With DFT-r2SCAN, we obtain for the (110) surface of VGeO4 (I41md) (4.4 Å film) a largest local spin magnetic moment μ_spin of 0.994 μ_B.

In the lab, MgV2O4 (I41/amd) shows an ordered moment of 0.7 μB (for V, neutron diffraction). Calculations on MgV2O4 (I41/amd) with DFT-HSE06 (remark: not the ground state) yield a largest local spin magnetic moment μ_spin of 1.674 μ_B.